titanium(IV) telluride in Fd3̄m, no. 227 was studied in PET-OMAD-S (machine-learned potential) (remark: without LO-TO splitting), where its highest zone-center phonon equals 259 cm-1.
An ultrathin sheet of tungsten disulphide was studied in DFT-r2SCAN (remark: without LO-TO splitting), where its highest zone-center phonon equals 436 cm-1.
Experimentally, InN (F-43m) has a highest zone-centre phonon of 457 cm⁻¹ (film, Raman scattering). Within GFN1-xTB (tight binding), zinc-blende indium(III) nitride (+2% isotropic strain within the (111) plane) (remark: without LO-TO splitting) is found to have a highest zone-center phonon of 418 cm-1.
Zn₂SSe in P3m1, no. 156 (-0.5% isotropic strain within the (0001) plane) was studied in DFT-PBE (remark: without LO-TO splitting), where its highest zone-center phonon equals 286 cm-1.